{"compound": "hexagonal strontium zirconium selenide", "space_group": "P6₃/mmc, no. 194", "method": "PET-OMAD-S (machine-learned potential)", "minimum optical phonon frequency ω_min at the Γ point (imaginary modes negative) [1/cm]": -67.76}
{"compound": "tetragonal Al2 La1 Lu1 O6", "space_group": "I4̄2m, no. 121", "method": "r2SCAN0+D4", "calculated lowest direct bandgap [eV]": 6.466}
{"compound": "triclinic Nb3 P4 Ta1", "space_group": "P1, no. 1", "system": "C2 site ordering", "method": "PET-OMAD-S+D3(BJ) (machine-learned potential)", "cell volume per atom [Å³ per atom]": 15.0}
{"compound": "rhombohedral C1 Hf1 N1 Zr1", "space_group": "R3m, no. 160", "method": "LAK", "remark": "doubtful: it includes the strain energy of another functional's geometry", "ΔEf [eV atom⁻¹]": -1.44}
{"compound": "monoclinic barium bismuthate", "space_group": "C2/m, no. 12", "method": "SevenNet-0 (machine-learned potential)", "cell volume per atom [Å³ per atom]": 17.2, "experimental value": "volume = 16.42 Å³/atom (diffraction)"}
{"compound": "trigonal C1 Hf1 Si1 Sn1", "space_group": "P3m1, no. 156", "method": "PBE", "crystal density [g cm⁻³]": 7.663, "average nearest-neighbor distance [Å]": 2.278, "lattice constant a [Å]": 3.258, "c [Å]": 15.90, "average distance from the Hf site to its first coordination shell [Å]": 2.784}
{"compound": "monoclinic Sb4 Sr1 Zn4 Zr1", "space_group": "P2/m, no. 10", "method": "PET-OMat-S (machine-learned potential)", "Hill shear modulus [GPa]": 13.22, "VRH Young's modulus [GPa]": 36.44, "ν (Hill average)": 0.378, "vL (polycrystal) [km/s]": 3.342, "polycrystalline transverse sound velocity [km/s]": 1.480, "Debye temperature (elastic) [K]": 168.9}
{"compound": "monoclinic S7 Se1 Sn4", "space_group": "Cm, no. 8", "system": "-3% (100) biaxial strain", "method": "PBE+D3(BJ)", "remark": "doubtful", "reciprocal of the direction-averaged inverse hole effective mass [m₀]": 0.496}
{"compound": "monoclinic bismuth monochloride", "space_group": "C2/m, no. 12", "method": "r2SCAN+D3(BJ)", "calculated band-gap energy [eV]": 0.73}
{"compound": "orthorhombic Cs1 La1 O6 Zr2", "space_group": "Amm2, no. 38", "system": "ε_[010] = -2%, uniaxial", "method": "PBE", "longest Cs–neighbour distance in the first coordination sphere [Å]": 3.711, "average transverse strain [%]": 0.497}
{"compound": "monoclinic tungsten trioxide", "space_group": "P2₁/c, no. 14", "system": "+1.5% (001) biaxial strain", "method": "PET-OMat-S (machine-learned potential)", "remark": "doubtful", "cell volume per atom [Å³ per atom]": 14.7, "experimental value": "unstrained WO3 (P21/c): volume = 13.24 Å³/atom (diffraction)"}
{"compound": "trigonal Hf2 N3 Ru1", "space_group": "P3̄m1, no. 164", "method": "LDA", "DOS near EF (about ±0.4 eV) [states/eV per atom]": 0.227}
{"compound": "cubic BST50", "space_group": "Fm3̄m, no. 225", "system": "ε_[111] = -4.5%, uniaxial", "method": "BLYP", "calculated lowest direct bandgap [eV]": 1.642, "experimental value": "BaSrTi2O6 (alloy, Pm-3m): smallest direct gap = 3.96 eV (film, optical transmittance)"}
{"compound": "monoclinic Ge1 N8 Si3 Sn2", "space_group": "Pm, no. 6", "system": "ε_[001] = +2.4%, uniaxial", "method": "HSE06@PBE", "calculated band-gap energy [eV]": 3.21}
{"compound": "orthorhombic aluminum titanate", "space_group": "Cmc2₁, no. 36", "system": "ε_[010] = +2%, uniaxial", "method": "PBEsol", "longest Ti–neighbour distance in the first coordination sphere [Å]": 2.172, "average transverse strain [%]": -0.493}
{"compound": "monoclinic N5 Sc3 Y2", "space_group": "C2/m, no. 12", "system": "+3% (100) biaxial strain", "method": "PBEsol", "cell volume per atom [Å³ per atom]": 13.1}
{"compound": "rock-salt TiN", "space_group": "Fm-3m", "method": "LDA", "cell volume per atom [Å³ per atom]": 9.1, "experimental value": "volume = 9.51 Å³/atom (diffraction)"}
{"compound": "Sc7InN8", "space_group": "P2/m", "system": "-3% biaxial strain in the (001) plane", "method": "PBE", "remark": "doubtful: the gap is so narrow that the bands may be inverted", "reciprocal of the direction-averaged inverse hole effective mass [m₀]": 0.407}
{"compound": "hexagonal mercury", "space_group": "P6/mmm, no. 191", "method": "PET-OMAD-S (machine-learned potential)", "remark": "doubtful: it relaxed to a cell whose proportions differ from the given one's by over 8%; without LO-TO splitting", "highest optical phonon frequency at Γ [1/cm]": 68}
{"compound": "hcp ruthenium", "system": "at a pressure of 2 GPa", "method": "PBEsol", "DOS near EF (about ±0.2 eV) [states/eV per atom]": 0.759, "average Fermi velocity [10⁵ m/s]": 7.053, "temperature of fusion (T_fus) [K]": 2783, "experimental value": "Ru (cph, P63/mmc) at ambient pressure: melting point = 2310 °C"}
{"compound": "trigonal Al3 As1 P1 Sb1", "space_group": "P3m1, no. 156", "system": "ε_[112̄0] = +1%, uniaxial", "method": "GW (G₀W₀@PBE)", "calculated lowest direct bandgap [eV]": 1.079}
{"compound": "Ti2CoCu", "space_group": "P4/mmm", "system": "+1% biaxial strain in the (100) plane", "method": "r²SCAN", "DOS near EF (about ±0.2 eV) [states/eV per atom]": 0.751, "average Fermi velocity [10⁵ m/s]": 3.187, "largest single-site spin moment (m_max) [μ_B]": 1.333}
{"compound": "ScGa3B3", "space_group": "R3m", "method": "MACE-MPA-0 (machine-learned potential)", "cell volume per atom [Å³ per atom]": 16.2}
{"compound": "tetragonal O6 Sn1 Sr2 Zr1", "space_group": "P4/mbm, no. 127", "method": "HSE06@PBE", "calculated band-gap energy [eV]": 4.63}
{"compound": "cubic cesium hexafluorohafnate", "space_group": "Fm3̄m, no. 225", "system": "at a pressure of 5 GPa", "method": "PBEsol", "reciprocal of the direction-averaged inverse hole effective mass [m₀]": 3.270}
{"compound": "TiMoCu2", "space_group": "P4mm", "method": "PBEsol", "DOS near EF (about ±0.2 eV) [states/eV per atom]": 1.040, "average Fermi velocity [10⁵ m/s]": 2.188, "direction-averaged ωp [eV]": 3.515, "intraband plasma frequency ωp (E ∥ ab) [eV]": 3.614, "Drude ħω_p (c-axis component) [eV]": 3.308, "(ρλ)_avg over directions [10⁻¹⁶ Ω m²]": 11.21}
{"compound": "orthorhombic Ag2 Co1 F7 V1", "space_group": "Imma, no. 74", "method": "PBE+U", "cell volume per atom [Å³ per atom]": 14.2}
{"compound": "monoclinic Ba3 Pb3 S16 Ta4", "space_group": "C2/m, no. 12", "method": "PET-OMat-S (machine-learned potential)", "cell volume per atom [Å³ per atom]": 30.0}
{"compound": "rock-salt niobium carbide", "system": "at a pressure of 1.5 GPa", "method": "CHGNet 0.3.0 (machine-learned potential)", "cell volume per atom [Å³ per atom]": 11.4, "experimental value": "NbC (Fm-3m) at ambient pressure: volume = 11.16 Å³/atom (diffraction)"}
{"compound": "Be3B2O6", "space_group": "P42/mnm", "method": "HSE06@PBE", "calculated band-gap energy [eV]": 9.58}
{"compound": "tetragonal Mg1 O2 Zn1", "space_group": "P4/mmm, no. 123", "system": "-1.5% (001) biaxial strain", "method": "PET-OMat-S+D3(BJ) (machine-learned potential)", "remark": "without LO-TO splitting", "highest optical phonon frequency at Γ [1/cm]": 486}
{"compound": "rhombohedral Hf1 S4 Zr1", "space_group": "R3̄m, no. 166", "method": "PBEsol", "cell volume per atom [Å³ per atom]": 18.3}